Calculated properties

TiTaNbC3 [Pm]
functional: SevenNet-l3i5 (machine-learned potential)
remark: without LO-TO splitting
ω_max(Γ): 681 cm^-1

CuIr2 [I4/mcm, tetragonal]
functional: MACE-MPA-0 (machine-learned potential)
remark: without LO-TO splitting
ω_max(Γ): 408 cm^-1

wurtzite aluminium arsenide
functional: GFN1-xTB (tight binding)
remark: without LO-TO splitting
ω_max(Γ): 343 cm^-1
observed: AlAs (zinc blende, F-43m): highest zone-centre phonon = 363 cm⁻¹ (Raman)

AlBP2 [P-4m2, tetragonal]
functional: PBEsol+D3(BJ)
remark: without LO-TO splitting
ω_max(Γ): 678 cm^-1

HfO6Sr2Zr [I4/m, tetragonal]
functional: MACE-MPA-0+D3(BJ) (machine-learned potential)
remark: without LO-TO splitting
ω_max(Γ): 793 cm^-1

AlGaNP [R3m, rhombohedral], P = 10 GPa
functional: PET-OMat-S (machine-learned potential)
remark: without LO-TO splitting
ω_max(Γ): 558 cm^-1

AlAuSe2 [P6_3/mmc, hexagonal]
functional: DFT-PBE
remark: without LO-TO splitting
ω_max(Γ): 372 cm^-1

titanium disulphide [P-3m1, trigonal], ε_[1-100] = +2.4%, uniaxial
functional: r²SCAN+rVV10
remark: without LO-TO splitting
ω_max(Γ): 368 cm^-1

AlCu2GaO4 [P-3m1, trigonal], (10-10)-plane biaxial strain: +3.6%, cell clamped out of plane
functional: DFT-PBEsol
remark: without LO-TO splitting
ω_max(Γ): 705 cm^-1

NbSc5 [Pmm2, orthorhombic]
functional: PET-OMAD-S (machine-learned potential)
remark: without LO-TO splitting
ω_max(Γ): 228 cm^-1

Al5GaNP5 [Cm, monoclinic]
functional: GFN1-xTB (tight binding)
remark: without LO-TO splitting
ω_max(Γ): 428 cm^-1

gallium monosulfide, two-dimensional (2D) nanosheet, uniaxially strained in-plane by -0.5%, normal to a shortest lattice vector
functional: DFT-PBE
remark: without LO-TO splitting
ω_max(Γ): 359 cm^-1

Au3S2TaTe2 [Cmm2, orthorhombic]
functional: MACE-MPA-0 (machine-learned potential)
remark: without LO-TO splitting
ω_max(Γ): 325 cm^-1

ordered Hf0.5Ti0.5S2 [P-3m1, trigonal], ε_[0001] = -1.2%, uniaxial
functional: r²SCAN+rVV10
remark: without LO-TO splitting
ω_max(Γ): 366 cm^-1

ordered Sn0.625Si0.375 [R3m, rhombohedral]
functional: PET-OMat-S (machine-learned potential)
remark: without LO-TO splitting
ω_max(Γ): 326 cm^-1

gallium orthoniobate [Cmmm, orthorhombic], +1.5% equibiaxial strain in (001)
functional: DFT-PBE
remark: without LO-TO splitting
ω_max(Γ): 742 cm^-1